According to PBE, Au2Cu2In3Sn in Pmm2 has a D(E) averaged from about 0.2 eV below to about 0.2 eV above E_F of 0.322 states/eV per atom.

At the GFN1-xTB (tight binding) level, zinc-blende indium arsenide in F-43m (ε_biax = -4.5% in the (001) plane, all other strains zero) shows an E_strained − E_unstrained of 44.62 meV per atom and a direction-averaged in-plane stress σ_ip (positive for tension) of -6.293 GPa.

At the EAM (force field) level, Ag3Pt in Pm-3m (remark: without LO-TO splitting) shows a maximum zone-center phonon frequency (no LO-TO splitting) of 193 cm⁻¹.

According to HSE06@PBE, a two-dimensional (2D) nanosheet of MoS3Se3W2 (uniaxial strain ε_yy = -1.2%, y in-plane and ⊥ shortest lattice vector) (remark: doubtful) has an E_vac − E_CBM of 3.13 eV.

According to MS2, Br3Cd2Cl3Cs2 in Pmm2 (remark: doubtful) has a reciprocal of the direction-averaged inverse hole effective mass of 0.771 mₑ.

At the PBEsol level, NiAs-type CuSn shows a D(E) averaged from about 0.2 eV below to about 0.2 eV above E_F of 0.312 states/eV per atom and an average Fermi velocity of 11.32 10⁵ m/s.

According to r2SCAN, S (sulfur) in P3221 (remark: doubtful: it relaxed to a cell whose proportions differ from the given one's by over 8%) has a volume per atom of 27.4 Å³/atom. Experiment gives S (Fddd) a volume of 25.52 Å³/atom (diffraction).

At the PBE level, N5Sc3Y2 in C2/m (remark: doubtful: the gap is so narrow that the bands may be crossed or inverted) shows a computed band gap of 0.08 eV.